Simulation summary

We ran DFT-HSE06 on BeZn<sub>4</sub>S<sub>5</sub> (I-4m2, no. 119) (-1.2% (001) biaxial strain) (remark: without LO-TO splitting) and found that its top optical phonon is 579 cm-1.
When cubic perovskite BaRuO3 (Pm-3m) is calculated with DFT-PBEsol (remark: doubtful; without LO-TO splitting), the top optical phonon is 528 cm-1. Experimentally, BaRuO3 (9-layer polytype, R-3m) has a highest zone-centre phonon of 625 cm⁻¹ (single crystal, 300 K, Raman scattering).
We ran DFT-PBEsol on MgZn<sub>2</sub>Se<sub>2</sub>Te (Cmc2<sub>1</sub>, no. 36) (remark: without LO-TO splitting) and found that its top optical phonon is 288 cm-1.
When Nb<sub>5</sub>Cr (Cmmm, no. 65) (-2.4% (010) biaxial strain) is calculated with SevenNet-l3i5 (machine-learned potential) (remark: without LO-TO splitting), the top optical phonon is 231 cm-1.
When TaNb<sub>2</sub>Cr<sub>2</sub>Mo (Cmmm, no. 65) (+2.4% (010) biaxial strain) is calculated with HSE12 (remark: without LO-TO splitting), the top optical phonon is 262 cm-1.
We ran DFT-HSE06 on MnCu2Al Heusler alloy (Fm-3m) (remark: without LO-TO splitting) and found that its top optical phonon is 259 cm-1.
We ran DFT-PBEsol on IrPtCu (P4/nmm, no. 129) (remark: without LO-TO splitting) and found that its top optical phonon is 242 cm-1.
When SrTiO<sub>3</sub> (R3c, no. 161) is calculated with DFT-PBEsol (remark: without LO-TO splitting), the top optical phonon is 823 cm-1. As measured, SrTiO3 (cubic perovskite, Pm-3m) has a highest zone-centre phonon of 546.1 cm⁻¹ (single crystal, 300 K, FTIR reflectivity).